We ran r2SCAN on La2BiO5 (C2) and found that its high-frequency relative permittivity is 4.77, its ionic dielectric constant is 16.0, its refractive index is 2.18, its birefringence is 0.057, its sub-gap reflectivity R is 0.138 and its αel is 18.0 Å³ per formula unit.

We ran HSE06 on Al₂Se₅ (C2/m) and found that its high-frequency relative permittivity is 7.89, its refractive index is 2.81, its birefringence is 1.265, its sub-gap reflectivity R is 0.226 and its αel is 29.1 Å³ per formula unit.

When beta-silicon nitride is calculated with HSE06, the high-frequency relative permittivity is 3.93, the refractive index is 1.98, the birefringence is 0.023, the sub-gap reflectivity R is 0.109 and the αel is 8.59 Å³ per formula unit. In the lab, Si3N4 (P63/m) shows an electronic permittivity of 4 and a refractive index of 2.05 (β, at 589 nm, least principal value, depends strongly on additives or impurities).

We ran HSE06 on Sr(NO₃)₂ (strontium nitrate) (Fdd2) and found that its high-frequency relative permittivity is 2.40, its refractive index is 1.55, its birefringence is 0.134, its sub-gap reflectivity R is 0.047 and its αel is 9.18 Å³ per formula unit. In the lab, Sr(NO3)2 (Pa-3) shows an electronic permittivity of 2.46. In the lab, Sr(NO3)2 (Pa-3) shows a refractive index of 1.587 (powder, at 589 nm, grain immersion).